Calculations on CsCl-type ruthenium monoaluminide ((001) biaxial strain, ε = +2%) with MACE-MPA-0 (machine-learned potential) yield an average volume per atom of 14.0 Å³/atom. In the lab, unstrained RuAl (Pm-3m) shows a volume of 13.39 Å³/atom (diffraction).
With PET-OMAD-S (machine-learned potential), we obtain for Sc3B2N5 in C2/m a frequency of the lowest Γ-point optical mode (negative values denote imaginary frequencies) of -483.2 cm^-1.
With GW (G0W0 from LDA), we obtain for SnSiO4 in F-43m a calculated E_g^dir of 6.240 eV.
With GGA-PBE, we obtain for a sheet of TiSnSe4 a work function Φ of 5.72 eV.
Calculations on Bi2RuAlO6 in P4/mmm with r²SCAN (remark: doubtful) yield a magnetic moment of 0.11 μ_B/atom.
With PET-OMAD-S (machine-learned potential), we obtain for InGa2P2Sb in P3m1 a frequency of the lowest Γ-point optical mode (negative values denote imaginary frequencies) of 47.38 cm^-1.
Calculations on Rb4HCl3 in P4/mmm with GGA-PBEsol yield a C13 of 5.08 GPa, a C33 of 36.89 GPa, a C44 of 5.35 GPa, a Poisson's ratio (Hill) of 0.274, a speed of sound (longitudinal, polycrystalline) of 3.120 km/s and an isotropic aggregate V_S of 1.742 km/s.
Calculations on cubic monostrontium ruthenate (at a pressure of 10 GPa) with GGA-PBE yield a density of states N(E) averaged over approximately E_F ± 0.2 eV of 0.545 states/eV per atom, a spin polarisation near the Fermi level of 4.74 % and a largest local magnetic moment (spin contribution) of 0.761 Bohr magnetons. Measurements on SrRuO3 (perovskite, Pnma) at ambient pressure find an ordered moment of 1.4 μB (for Ru, neutron diffraction).